Simulation summary

## thallium tetrafluoroaluminate (space group C2/c)
PBE0 results
atomic volume: 14.2 Å^3/atom
experimental value: TlAlF4 (P4/mmm): volume 13.87 Å³/atom (diffraction)

## MoFe2B4 (space group Immm)
r2SCAN results
atomic volume: 8.4 Å^3/atom
experimental value: volume 8.47 Å³/atom (diffraction)